Calculated properties

1. LaZrCu₂Sb₂ (space group P3̄m1): DFT (r2SCAN) formation energy from the elements -0.68 eV per atom
2. Pd₃CuNi₂In₆ (space group R3̄): hybrid DFT (HSE06) calculated bandgap 0.00 eV
3. AsP₃Te₆ (space group Pm): rVV10 formation energy from the elements 0.13 eV per atom
4. rock-salt yttrium nitride (space group Fm3̄m): HSE12 calculated bandgap 1.39 eV [experiment: band gap 1.5 eV]
5. ordered In₂Si₀.₅Ge₁.₅O₇ (space group R3̄m): r2SCAN+D3(BJ)-ATM maximum zone-centre phonon frequency ω_max of the modelled cell 857.7 cm^-1
6. BaSr₄N₂S₂ (space group C2/m): hybrid DFT (HSE06) formation energy from the elements -1.22 eV per atom
7. Cs₂SCl₄Br₂ (space group I4/mmm): PET-OMat-S+D3(BJ) (machine-learned potential) formation energy from the elements -1.31 eV per atom
8. VInSbF₆ (space group P3): N12-SX calculated bandgap 2.43 eV
9. FeRh₂In (space group R3̄m), (0001) plane strained biaxially by -1%: DFT (r2SCAN) (remark: not the ground state) lattice constant a 4.340 Å, lattice constant c 10.87 Å, crystal density 10.58 g/cc, mean nearest-neighbour (NN) spacing 2.661 Å, shortest In nearest-neighbour distance 2.673 Å, longest In bond length in the first coordination shell 2.694 Å
10. Cu₅Ge (space group R32), (0001) plane strained biaxially by +0.8%: DFT (PBEsol) volume per atom 12.0 A^3/atom
11. Sc₂ZnAl₃ (space group R3̄m): r2SCAN-L formation energy from the elements -0.50 eV per atom
12. Be5Pt (space group F-43m), -2.4% biaxial strain in the (001) plane: DFT (r2SCAN) volume per atom 8.5 A^3/atom
13. MgLa₂ZrO₆ (space group R3̄): B3LYP volume per atom 13.5 A^3/atom
14. ScInZr₂O₄ (space group Cmmm): hybrid DFT (HSE06) N(E) within ~0.2 eV of EF 0.285 states/eV per atom
15. ZrPt₂S₃Se₃ (space group P3m1): optB86b-vdW volume per atom 20.8 A^3/atom
16. ordered HgGeP₁.₅As₀.₅ (space group C2): DFT-LDA formation energy from the elements 0.01 eV per atom
17. strontium carbonate (space group R3m): revTPSS volume per atom 13.0 A^3/atom [experiment: SrCO3 (Pnma): volume 12.95 Å³/atom (diffraction)]
18. CuCo₂Al₃ (space group P4/mmm): DFT (r2SCAN) formation energy from the elements -0.44 eV per atom
19. ordered CsPbBr₀.₅Cl₂.₅ (space group Cm): r2SCAN+rVV10 formation energy from the elements -1.80 eV per atom
20. zinc-blende magnesium selenide (space group F4̄3m), (111) plane strained biaxially by +1.5%: GW (G0W0 from HSE06) calculated bandgap 4.43 eV [experiment: unstrained MgSe (zinc blende, F-43m): band gap 4.05 eV (300 K)]
21. WRu₂Cu (space group Fm3̄m): DFT-LDA volume per atom 13.4 A^3/atom
22. TiIr3 (space group Pm-3m), on the lattice of TiNi3: optB88-vdW N(E) within ~0.2 eV of EF 0.489 states/eV per atom, mean Fermi velocity ⟨vF⟩ 6.459 10⁵ m/s
23. rock-salt TiN (space group Fm-3m): DFT (PBEsol) volume per atom 9.3 A^3/atom [experiment: volume 9.51 Å³/atom (diffraction)]
24. ordered Hf₀.₅Ti₁.₅CN (space group Pmmm): DFT (r2SCAN) lattice constant a 3.097 Å, cell parameter along the b axis 4.342 Å, lattice constant c 6.208 Å, crystal density 7.442 g/cc, mean nearest-neighbour (NN) spacing 2.152 Å
25. Zn₃CdO₂SeS (space group P1): SevenNet-0 (machine-learned potential) Voigt–Reuss–Hill shear modulus 24.01 GPa, Hill Young's modulus EH 64.90 GPa, maximum zone-centre phonon frequency ω_max of the modelled cell 399.2 cm^-1, ΔH_mix relative to Zn₃CdO₂S₂ (C2) and Zn₃CdO₂Se₂ (C2) 5.951 meV per atom, Poisson's ratio (Hill) 0.351, longitudinal wave speed cL in a polycrystal 4.460 km s⁻¹
26. Cu₃Al₅ (space group P6̄m2): PET-OMat-S (machine-learned potential) formation energy from the elements -0.08 eV per atom
27. BiZnAsO (space group R3̄m): optB88-vdW (remark: doubtful: it includes the strain energy of another functional's geometry) formation energy from the elements -0.62 eV per atom
28. SrCaNBr (space group R3m): PET-MAD-S 1.6 (machine-learned potential) formation energy from the elements -1.63 eV per atom
29. Pt₇Mg (space group Fm3̄m): EAM (force field) (remark: without LO-TO splitting) maximum zone-center phonon frequency (no LO-TO splitting) 407 cm^-1
30. Sc₂InYN₄ (space group P4mm): mBJ calculated bandgap 1.37 eV
31. LiYS₂ (space group I4₁/amd): DFT (r2SCAN) (remark: without LO-TO splitting) maximum zone-center phonon frequency (no LO-TO splitting) 293 cm^-1
32. silver thiophosphate (space group P4̄3m): BLYP B0 40 GPa